Calculated properties

compound & space group & case & lab value & functional & result \\
\hline
zinc-blende GaSb & F-43m & - & shear modulus 34.2 GPa (isotropic average of measured elastic constants), Young's modulus 88 GPa (zincblende, isotropic polycrystal average), C11 88.34 GPa (single crystal, 300 K), C12 40.33 GPa (single crystal, 293 K, ultrasonic), C44 43.2 GPa (cubic), Poisson's ratio 0.3 (sphalerite) & PBE & modulus of rigidity (Hill average) 28.44 GPa; Hill Young's modulus EH 70.39 GPa; elastic tensor component C11 71.73 GPa; elastic tensor component C12 31.22 GPa; elastic tensor component C44 35.69 GPa; ν (Hill average) 0.238 \\
ScBSe3 & I-4m2 & - & - & PET-MAD-S 1.6 (machine-learned potential) & modulus of rigidity (Hill average) 43.16 GPa; Hill Young's modulus EH 109.5 GPa; elastic tensor component C11 151.9 GPa; elastic tensor component C12 70.55 GPa; elastic tensor component C13 30.12 GPa; elastic tensor component C33 148.1 GPa \\
ScN & P63mc & keeping the InN lattice & - & PET-OMAD-S (machine-learned potential) & modulus of rigidity (Hill average) 59.36 GPa; Hill Young's modulus EH 148.3 GPa; elastic tensor component C11 194.4 GPa; elastic tensor component C12 78.41 GPa; elastic tensor component C13 56.43 GPa; elastic tensor component C33 135.2 GPa \\
Mn6InSnC2 & P4/mmm & - & - & SevenNet-0 (machine-learned potential) & modulus of rigidity (Hill average) 45.17 GPa; Hill Young's modulus EH 124.4 GPa; elastic tensor component C11 224.2 GPa; elastic tensor component C12 150.8 GPa; elastic tensor component C13 130.1 GPa; elastic tensor component C33 254.8 GPa \\
SrSn2 & P4332 & - & - & PET-MAD-S 1.6 (machine-learned potential) & modulus of rigidity (Hill average) 5.09 GPa; Hill Young's modulus EH 14.62 GPa; elastic tensor component C11 45.28 GPa; elastic tensor component C12 33.79 GPa; elastic tensor component C44 4.70 GPa; ν (Hill average) 0.435 \\
hexagonal ZnTe & P63mc & - & ZnTe (F-43m): shear modulus 23.4 GPa, Young's modulus 61.1 GPa & PBE & modulus of rigidity (Hill average) 20.26 GPa; Hill Young's modulus EH 53.00 GPa; elastic tensor component C11 73.42 GPa; elastic tensor component C12 35.86 GPa; elastic tensor component C13 27.30 GPa \\
rhombohedral Bi2Se3 & - & - & Bi2Se3 (R-3m): Young's modulus 58.6 GPa (thin film on sapphire, approximate value) & PBE+D3(BJ) & modulus of rigidity (Hill average) 24.14 GPa; Hill Young's modulus EH 60.04 GPa; elastic tensor component C11 86.97 GPa; elastic tensor component C12 23.60 GPa; elastic tensor component C13 25.06 GPa \\
Ba2SbPO6 & Fm-3m & - & - & MACE-MPA-0 (machine-learned potential) & modulus of rigidity (Hill average) 48.42 GPa; Hill Young's modulus EH 129.1 GPa; elastic tensor component C11 174.5 GPa; elastic tensor component C12 106.6 GPa; elastic tensor component C44 61.41 GPa \\
Mg4SSeTe2 & Cm & - & - & PET-OMAD-S (machine-learned potential) & modulus of rigidity (Hill average) 12.57 GPa; Hill Young's modulus EH 34.19 GPa; largest normal-mode wavenumber at the simulation cell's Brillouin-zone center 318.4 cm-1; E_rel (reference: Pm ordering, 46% unlike pairs) -7.083 meV/atom; ν (Hill average) 0.360; longitudinal sound velocity vl (polycrystalline) 4.124 km s⁻¹ \\
Mg2HfSiO6 & R3 & - & - & PBEsol & modulus of rigidity (Hill average) 94.37 GPa; Hill Young's modulus EH 237.1 GPa; elastic tensor component C11 348.3 GPa; elastic tensor component C12 143.9 GPa; elastic tensor component C13 74.25 GPa \\
Ga2InBAs4 & Pm & - & - & PET-OMAD-S (machine-learned potential) & modulus of rigidity (Hill average) 38.78 GPa; Hill Young's modulus EH 98.02 GPa; ν (Hill average) 0.264; empirically predicted hardness HV 5.855 GPa; longitudinal sound velocity vl (polycrystalline) 4.708 km s⁻¹; transverse acoustic velocity vT in polycrystalline form 2.666 km s⁻¹ \\
ScTiGa2O6 & R3 & - & - & SevenNet-l3i5 (machine-learned potential) & modulus of rigidity (Hill average) 60.25 GPa; Hill Young's modulus EH 161.7 GPa; elastic tensor component C11 292.0 GPa; elastic tensor component C12 162.0 GPa; elastic tensor component C13 110.1 GPa; elastic tensor component C33 220.0 GPa \\